First-principles data

## RhGd (space group Pm-3m, cubic)
revPBE results
longitudinal sound speed: 3.65 km/s
transverse elastic wave velocity: 1.69 km/s
θD: 205 K
expt.: Debye temperature = 198 K (CsCl type, polycrystal, calorimetric, heat pulse calorimetry)

## CrCuO2 (space group R-3m, rhombohedral)
HSE06+D3 results
remark: the highest of several in any direction
LO phonon frequency at Γ: 801 cm^-1

## V3LiO8 (space group P21/m, monoclinic)
BLYP results
ω_max(Γ) with LO-TO splitting: 1010 cm^-1

## CsCl-type FeTi
optB88-vdW results
cell parameter a: 2.943 Å
expt.: a = 2.975 Å (CsCl type)

## Li2B4O7 (space group I41cd, tetragonal)
r2SCAN0 results
elastic constant C33: 45.0 GPa
elastic constant C44: 60.1 GPa
elastic constant C66: 60.6 GPa
expt.: C33 = 54.8 GPa, C44 = 55 GPa (single crystal), C66 = 46.4 GPa (tetragonal)

## In3Ce (space group Pm-3m, cubic)
AM05 results
local spin moment on Ce: 0.63 Bohr magnetons
expt.: ordered moment = 0.6 μB (for Ce, neutron scattering)

## CeTl2P2S7 (space group P21/c, monoclinic)
r2SCAN meta-GGA results
calculated energy gap: 0.9 eV

## rutile-type MnF2
optB86b-vdW results
calculated energy gap: 2.2 eV
expt.: band gap = 9.0 eV (rutile)

## B1 KCl
r2SCANh results
bulk modulus: 19 GPa
expt.: bulk modulus = 17.4 GPa (ultrasonic)

## graphite (C) (space group P63/mmc)
r2SCAN+rVV10 results
cohesive energy per atom: 7.71 eV/atom
expt.: cohesive energy = 710 kJ/mol (graphite, heat of sublimation, spectroscopic and thermochemical data)

## B1 YbAs
vdW-DF-cx results
local spin moment on Yb: 0.00 Bohr magnetons
expt.: ordered moment = 0.82 μB (for Yb)

## FeB-type PtY (space group Pnma, orthorhombic)
r2SCANh results
cell parameter a: 7.044 Å
lattice parameter b: 4.494 Å
length of lattice vector c: 5.560 Å

## orthorhombic AlSmO3
HSEsol results
bulk modulus: 208 GPa
expt.: bulk modulus = 198 GPa (orthorhombic perovskite, Brillouin scattering)

## BiO(IO3) (space group Pca21)
HSEsol results
calculated energy gap: 3.6 eV
expt.: optical gap = 3.27 eV (indirect, hydrothermal photocatalyst powder, UV-vis diffuse reflectance Tauc)

## hcp Ru (space group P63/mmc)
r2SCAN meta-GGA results
elastic constant C12: 201 GPa
elastic constant C33: 693 GPa
expt.: C12 = 188 GPa (hexagonal, single crystal, 298 K), C33 = 640.5 GPa (hexagonal, single crystal, 293 K, ultrasonic)

## eta′-Sn5Cu6
PBE0 results
average volume per atom: 18 Å^3/atom
expt.: volume = 17.78 Å³/atom (diffraction)

## NaCl-type YbP
optB88-vdW results
local spin moment on Yb: 0.00 Bohr magnetons
expt.: ordered moment = 0.79 μB (for Yb)

## calcite-type FeCO3
DFT (PBEsol) results
remark: in its own antiferromagnetic order
net spin moment: 0.0 μB per atom

## rhombohedral Sb (space group R-3m, rhombohedral)
vdW-DF2 results
bulk modulus: 20 GPa
expt.: bulk modulus = 38 GPa (adiabatic, ultrasonics)

## RuIn3 (space group P42/mnm)
rev-vdW-DF2 results
formation energy per atom: -0.1 eV/atom

## half-Heusler ZrNiSn (space group F-43m)
DFT (PBE) results
average volume per atom: 19 Å^3/atom
expt.: volume = 18.91 Å³/atom (diffraction)

## Lu7CsSe11 (space group Cmce, orthorhombic)
HSE06+D3 results
calculated minimum direct energy gap: 2.27 eV

## alpha-Na2B4O7 (space group P-1, triclinic)
r2SCAN meta-GGA results
average volume per atom: 11 Å^3/atom
expt.: volume = 10.13 Å³/atom (diffraction)

## Cs2In2(Te4O10)(TeO3)2 (space group P-1), on the r2SCAN structure
CAM-B3LYP results
calculated energy gap: 7.4 eV